Calculated properties

According to PBEsol, 3R-InCuO₂ (remark: without LO-TO splitting) has a highest zone-center phonon of 655 cm⁻¹. When InCuO2 (R-3m) is measured, the highest zone-centre phonon is 678 cm⁻¹ (3-layer polytype, powder, Raman).